First-principles data

hybrid DFT (HSE06) gives orthorhombic GaNaCs2P2 [Ibam] a computed least direct gap of 2.20 eV.
hybrid DFT (HSE06) predicts that triclinic Cs2C7N10 [P1] has a computed least direct gap of 3.37 eV.
hybrid DFT (HSE06) predicts that orthorhombic FeNa2Br4 [Cmmm] has a computed least direct gap of 3.77 eV.
hybrid DFT (HSE06) predicts that YSn2IF6 [R-3m] has a computed least direct gap of 3.48 eV, a density of 3.90 g/cm³ and an energy above competing phases of 10 meV/atom.
hybrid DFT (HSE06) gives RbNaO [R-3m] a computed least direct gap of 2.17 eV.
hybrid DFT (HSE06) gives rhombohedral Mn2BiNaO6 [R3] a computed least direct gap of 2.69 eV.
hybrid DFT (HSE06) gives cubic AgNaCs2Cl6 [Fm-3m] a computed least direct gap of 1.29 eV and a density of 3.42 g/cm³.
hybrid DFT (HSE06) predicts that Cr2O3F [Amm2] has a computed least direct gap of 0.91 eV and a density of 4.78 g/cm³.
In experiments on Zn2CaN2 (P-3m1), the band gap is 1.8 eV (trigonal P-3m1, powder, 300 K, diffuse reflectance). r2SCANh gives trigonal Zn2CaN2 [P-3m1] a computed least direct gap of 1.81 eV and a density of 5.41 g/cm³.
hybrid DFT (HSE06) gives monoclinic LaSI [P2_1/c] a computed least direct gap of 3.22 eV.
hybrid DFT (HSE06) gives monoclinic LiSiON [Cc] a computed least direct gap of 6.51 eV, a density of 2.74 g/cm³ and an energy above competing phases of 106 meV/atom.
hybrid DFT (HSE06) gives tetragonal W2In2Ba3O12 [P-4m2] a computed least direct gap of 4.51 eV.